Calculated properties

Task: estimate the SCAN result for Co3FeMnNi3 [#99] (+2.4% biaxial strain in the (001) plane).
Answer: total magnetic moment per atom 1.7 Bohr magnetons per atom

Q: What does PET-OMat-S (machine-learned potential) give for TiCu2Ga5 [I4/mmm]?
A: The second-order elastic constant C44 is 31.32 GPa, the Poisson's ratio (Voigt–Reuss–Hill average) is 0.342, the longitudinal sound speed in the polycrystalline material is 4.337 km s⁻¹, the transverse acoustic velocity v_T in polycrystalline form is 2.125 km s⁻¹ and the Debye temperature from elastic constants is 289.1 K.

Q: What does PET-OMat-S (machine-learned potential) give for FeIrMnPd [#119]?
A: The isotropic shear modulus μ (Hill approximation) is 74.97 GPa, the polycrystalline Young's modulus (Hill) is 180.2 GPa, the second-order elastic constant C11 is 144.8 GPa, the second-order elastic constant C12 is 44.48 GPa, the second-order elastic constant C13 is 89.63 GPa and the second-order elastic constant C33 is 227.9 GPa.

Task: estimate the vdW-DF2 result for CdGeNSr2 [#11] (-2% biaxial strain in the (001) plane).
Answer: electronic density of states near the Fermi level (within about 0.2 eV) 0.438 states/eV per atom

Task: estimate the HSEsol+SOC result for Ag2Co2In3Sb3 [#156].
Answer: atomic volume 20 Å³ per atom

Q: What does r2SCAN give for Co2Mg4NiZn [#166]?
A: The crystallographic density D_x is 4.660 g/cm³, the mean NN distance is 2.649 angstrom, the cell parameter a is 4.399 angstrom, the unit-cell edge length c is 21.64 angstrom and the ⟨d_NN⟩ (Mg site, 14-fold coordination) is 2.878 angstrom.

As measured, unstrained Cu3N (Pm-3m) has a volume of 13.87 Å³/atom (diffraction).
Task: estimate the PET-OMAD-S+D3(BJ) (machine-learned potential) result for anti-ReO3 cuprous nitride (+0.8% biaxial strain in the (110) plane).
Answer: atomic volume 13 Å³ per atom

Q: What does r2SCAN give for VAu [P4/mmm] (-3% uniaxial strain along [001]) (remark: doubtful)?
A: The electronic density of states near the Fermi level (within about 0.2 eV) is 1.206 states/eV per atom, the energy difference ΔE with respect to the unstrained lattice is 2.145 meV atom⁻¹ and the tension-positive uniaxial stress is -1.661 GPa.

Q: What does r2SCAN give for Ir8Ni [#139] (+2% biaxial strain in the (110) plane)?
A: The atomic volume is 14 Å³ per atom.

Task: estimate the PBEsol result for Ag3S8Sc3V [#166] (on the lattice of Sc3Ag3VSe8).
Answer: electronic density of states near the Fermi level (within about 0.4 eV) 0.326 states/eV per atom, electron spin polarization in an energy window around E_F 79.39 % and largest atomic spin magnetic moment 1.108 μB

Q: What does HSE06 give for MgRuCuZn [Pmmm]?
A: The electronic density of states near the Fermi level (within about 0.2 eV) is 0.233 states/eV per atom and the average Fermi velocity is 8.032 10⁵ m/s.

Q: What does rev-vdW-DF2 give for Mo2S5Te3W2 [#156] (remark: doubtful: the gap is so narrow that the bands may be crossed or inverted)?
A: The calculated band gap E_g is 0.1 eV.

Task: estimate the r2SCAN result for Pt4RhV3 [#38] (at 4 GPa).
Answer: cell parameter a 4.364 angstrom, cell length b 5.383 angstrom, unit-cell edge length c 9.496 angstrom, crystallographic density D_x 15.43 g/cm³, mean NN distance 2.658 angstrom and shortest Pt–neighbor distance in the first coordination shell 2.649 angstrom

Task: estimate the r²SCAN+D3(BJ) result for C6Cl2N2S4 [#14] (at 2 GPa).
Answer: longest center-to-vertex distance in the S coordination polyhedron 1.726 angstrom and (V − V_0)/V_0 -9.871 %

Q: What does PBEsol+SOC give for Ga4MnRu5 [#123]?
A: The electronic density of states near the Fermi level (within about 0.2 eV) is 0.740 states/eV per atom, the largest atomic spin magnetic moment is 2.588 μB and the magnitude of the largest atomic orbital magnetic moment is 0.025 μB.

Q: What does PBEsol give for bismuth orthoniobate [#36] (+2% uniaxial strain along [010])?
A: The direction-averaged hole mass m_h (harmonic mean) is 1.437 m_0, the energy difference ΔE with respect to the unstrained lattice is 1.314 meV atom⁻¹ and the tension-positive uniaxial stress is 1.879 GPa.

Task: estimate the MVS result for Al2RuTi [#216] (+2.25% biaxial strain in the (111) plane).
Answer: m_e* 0.45 m_0

Task: estimate the rVV10 result for CSe2TaV [#156].
Answer: lowest optical phonon frequency at Γ (imaginary shown as negative) 100.0 cm-1

Q: What does r2SCAN give for S3Sn4Te [#38] (+1.6% biaxial strain in the (100) plane)?
A: The cell parameter a is 4.119 angstrom, the cell length b is 12.16 angstrom, the unit-cell edge length c is 8.889 angstrom, the crystallographic density D_x is 5.208 g/cm³, the mean NN distance is 2.780 angstrom and the shortest S–neighbor distance in the first coordination shell is 2.707 angstrom.

Task: estimate the PBE0-1/3 result for Cd3Se3TeZn [#160].
Answer: atomic volume 29 Å³ per atom

Q: What does PBEsol give for Au4Mo [#12]?
A: The ⟨d_NN⟩ (Mo site, 12-fold coordination) is 2.854 angstrom.

Task: estimate the r2SCAN result for BrCl3Cs2Sn [#107].
Answer: atomic volume 39 Å³ per atom

Q: What does EAM (force field) give for Ag2CuAu9 [C2/m] (-0.75% biaxial strain in the (100) plane)?
A: The energy difference ΔE with respect to the unstrained lattice is 1.293 meV atom⁻¹ and the average in-plane stress (tensile positive) is -1.700 GPa.

Measurements on RuTa (P4/mmm) at ambient pressure find a volume of 15.96 Å³/atom (diffraction).
Task: estimate the WC result for tetragonal RuTa (at 4 GPa).
Answer: atomic volume 15 Å³ per atom